Calculated properties

tetragonal RhPt<sub>9</sub>Ni<sub>2</sub> in P4/mmm, no. 123 | r2SCAN | lattice parameter a 3.872 Å | cell parameter along the c axis 11.62 Å
cubic BaCaZnIn in F-43m, no. 216 | r2SCAN | lattice parameter a 7.983 Å
trigonal MoSSe in P3m1, no. 156 | r2SCAN+D3(BJ) | lattice parameter a 3.236 Å | cell parameter along the c axis 18.95 Å
tetragonal Ta<sub>4</sub>Pt in I4/m, no. 87 | r2SCAN | lattice parameter a 7.135 Å | cell parameter along the c axis 3.412 Å | volumetric mass density 17.57 g cm⁻³ | average nearest-neighbor distance 2.824 Å | shortest interatomic distance 2.818 Å
monoclinic Li<sub>5</sub>PbNb<sub>2</sub>O<sub>8</sub> in P2, no. 3, far configuration | r2SCAN | lattice parameter a 6.178 Å | unit-cell parameter b 6.877 Å | cell parameter along the c axis 8.572 Å | shortest Pb–Pb distance 5.117 Å
Cs3FeBr5 in I4/mcm | HSE06 | lattice parameter a 9.844 Å | cell parameter along the c axis 15.36 Å; vs experiment: a = 9.6, c = 15.35 Å (Cs3CoCl5 type, powder, X-ray diffraction)
LTO La<sub>2</sub>NiO<sub>4</sub> | r2SCAN | lattice parameter a 5.469 Å | unit-cell parameter b 12.43 Å | cell parameter along the c axis 5.619 Å; vs experiment: a = 5.45, b = 12.512, c = 5.527 Å (diffraction, on the paper's own axes)
WMoSn in I4/mmm | r2SCAN | lattice parameter a 3.196 Å | cell parameter along the c axis 21.98 Å
RuCuO4 in P21/c | r2SCAN | lattice parameter a 5.328 Å | unit-cell parameter b 4.388 Å | cell parameter along the c axis 5.510 Å | volumetric mass density 6.291 g cm⁻³ | average nearest-neighbor distance 1.875 Å | ∠(a, c) of the conventional cell 110.5 deg
tetragonal SrFe<sub>2</sub>PAs in I4mm, no. 107, gallium at the arsenic position (Ga<sub>As</sub>), substituted fraction x = 1/5 | r2SCAN | lattice parameter a 3.880 Å | cell parameter along the c axis 11.31 Å | mean distance between the dopant and its 4 nearest neighbours 2.341 Å | per-atom volume change ΔV/V<sub>0</sub> -0.570 %
monoclinic RbFeS<sub>2</sub> in C2/c, no. 15 | PBEsol | lattice parameter a 7.043 Å | unit-cell parameter b 11.42 Å | cell parameter along the c axis 5.131 Å | volumetric mass density 3.548 g cm⁻³ | average nearest-neighbor distance 2.428 Å | ∠(a, c) of the conventional cell 111.2 deg; vs experiment: a = 7.234, b = 11.739, c = 5.441 Å (295 K, powder X-ray diffraction, on the paper's own axes), density 3.21 g/cm³ (X-ray density, X-ray diffraction)
CuBS2 in I-42d, Ga substituting for B, 1 in 10 | r2SCAN | lattice parameter a 5.016 Å | cell parameter along the c axis 9.211 Å | mean distance between the dopant and its 4 nearest neighbours 2.241 Å | per-atom volume change ΔV/V<sub>0</sub> 3.036 %